Task: estimate the LDA result for Te₂Se in P6₃mc, No. 186 (uniaxial [0001] strain of +3%, laterally clamped).
Answer: theoretical band gap 0.50 eV

Task: estimate the rVV10 result for SnSe in P2₁/m, No. 11 (uniaxial [100] strain of -3%, laterally clamped) (remark: doubtful: the gap is so narrow that the bands may be inverted).
Answer: mean electron effective mass 0.20 electron masses

Q: What does mBEEF give for Al3P2As in Immm?
A: The volume is 16.5 Å³ per atom.

Task: estimate the r²SCAN result for Ag₃NbS₂Se₂ in Cmm2, No. 35.
Answer: lowest optical phonon at the zone centre (negative if imaginary) 39.09 cm⁻¹

Q: What does mBEEF give for MgSc₄Al₅ in P4/mmm, No. 123 ((001) in-plane biaxial strain of -1.5%)?
A: The density of states within about 0.2 eV of the Fermi level is 0.525 states/eV per atom.

Task: estimate the optPBE-vdW result for Ba₃Al₂GeSi in Imm2, No. 44.
Answer: density of states within about 0.4 eV of the Fermi level 0.491 states/eV per atom

Task: estimate the B3LYP result for LaScAl₂O₆ in P4/mmm, No. 123 ([100], [001] shear strain component = +2.25%).
Answer: theoretical smallest direct gap 3.998 eV

Task: estimate the HSE06 result for Cu3Au-type Pt₃Sn (uniaxial strain ε = -1% along [111]).
Answer: volume 16.1 Å³ per atom
Experiment gives unstrained Pt3Sn (Pm-3m) a volume of 16.00 Å³/atom (diffraction).

Q: What does MACE-MPA-0 (machine-learned potential) give for PbMnWO₆ in P312, No. 149?
A: The elastic constant C44 is 27.93 GPa, the Poisson's ratio (Hill average) is 0.315, the longitudinal speed of sound in a polycrystal is 4.469 km/s, the transverse speed of sound in a polycrystal is 2.323 km/s and the elastic Debye temperature is 320.9 K.

Q: What does HISS+SOC give for Sr₄Ni₃Sb in Pmm2, No. 25?
A: The density of states within about 0.2 eV of the Fermi level is 0.319 states/eV per atom.

Task: estimate the r²SCAN result for MgMnCoPt in P-43m.
Answer: volume 13.9 Å³ per atom

Q: What does HSE06 give for KScSSe in R3m, No. 160?
A: The formation energy is -1.88 eV per atom.

Q: What does mBJ give for MgSc₂O₄ in Cmce, No. 64 (in the MgLu₂O₄ lattice)?
A: The theoretical band gap is 4.44 eV.

Q: What does EAM (force field) give for Pt₂NiAuAl₆ in P3m1, No. 156?
A: The lowest optical phonon at the zone centre (negative if imaginary) is 17.66 cm⁻¹.

Task: estimate the WC result for Cu₂BiScSe₄ in Amm2, No. 38.
Answer: volume 24.7 Å³ per atom

Task: estimate the HSE06 result for ordered ZnSe₀.₂Te₀.₈ in Cm, No. 8 (uniaxial strain ε = +2% along [001]).
Answer: theoretical smallest direct gap 1.997 eV